{"compound": "chalcopyrite zinc tin phosphide", "space_group": "I-42d", "method": "LDA", "unit cell dimension a [Å]": 5.571, "cell parameter along the c axis [Å]": 11.183, "measured": "a = 5.65, c = 11.3 Å (chalcopyrite, 298 K)"}
{"compound": "Sr2Nb2O7 (strontium pyroniobate)", "space_group": "Cmc21", "method": "B3LYP", "unit cell dimension a [Å]": 3.965, "b-axis lattice constant [Å]": 27.374, "cell parameter along the c axis [Å]": 5.797, "measured": "a = 3.933, b = 26.726, c = 5.683 Å (diffraction, on the paper's own axes)"}
{"compound": "alpha-nickel(II) sulfide", "space_group": "P63/mmc", "method": "LAK", "unit cell dimension a [Å]": 3.531, "cell parameter along the c axis [Å]": 5.585, "measured": "a = 3.42, c = 5.3 Å (β, B8)"}
{"compound": "ZrSiO4", "space_group": "I41/amd", "method": "SCAN", "unit cell dimension a [Å]": 6.616, "cell parameter along the c axis [Å]": 5.982, "measured": "a = 6.604, c = 5.978 Å (diffraction)"}
{"compound": "α-NaFeO2-type KBiSe2", "method": "PBE", "unit cell dimension a [Å]": 4.319, "cell parameter along the c axis [Å]": 23.302, "measured": "a = 4.264, c = 23.029 Å (298 K, synchrotron powder diffraction)"}
{"compound": "V6O13 (hexavanadium tridecaoxide)", "space_group": "C2/m", "method": "r2SCAN", "unit cell dimension a [Å]": 11.859, "b-axis lattice constant [Å]": 3.659, "cell parameter along the c axis [Å]": 10.127, "angle between the a and c axes [degrees]": 100.75, "measured": "a = 11.922, b = 3.68, c = 10.138 Å (on the paper's own axes)"}
{"compound": "MgCr2O4 (magnesium chromite)", "space_group": "Cmcm", "method": "r2SCAN", "unit cell dimension a [Å]": 2.842, "b-axis lattice constant [Å]": 9.485, "cell parameter along the c axis [Å]": 9.674, "measured": "a = 2.851, b = 9.489, c = 9.679 Å (powder, X-ray diffraction, on the paper's own axes)"}
{"compound": "CdI2-type vanadium(II) chloride", "space_group": "P-3m1", "method": "r²SCAN0", "unit cell dimension a [Å]": 3.614, "cell parameter along the c axis [Å]": 6.100, "measured": "a = 3.6, c = 5.83 Å (CdI2 type, X-ray powder diffraction)"}
{"compound": "tetragonal cerium dicarbide", "space_group": "I4/mmm", "method": "RPBE", "unit cell dimension a [Å]": 3.812, "cell parameter along the c axis [Å]": 6.352, "measured": "a = 3.877, c = 6.485 Å (α, tetragonal CaC2 type)"}
{"compound": "YCl3 (yttrium chloride)", "space_group": "C2/m", "method": "r²SCAN+rVV10", "unit cell dimension a [Å]": 6.855, "b-axis lattice constant [Å]": 11.826, "cell parameter along the c axis [Å]": 6.332, "angle between the a and c axes [degrees]": 110.98, "measured": "a = 6.92, b = 11.94, c = 6.44 Å (diffraction, on the paper's own axes)"}
{"compound": "anatase (titanium dioxide)", "method": "RPBE", "unit cell dimension a [Å]": 3.824, "cell parameter along the c axis [Å]": 9.803, "measured": "a = 3.784, c = 9.515 Å (anatase)"}
{"compound": "fluorite uranium dioxide", "method": "revTPSS", "unit cell dimension a [Å]": 5.383, "measured": "a = 5.449 Å (uraninite)"}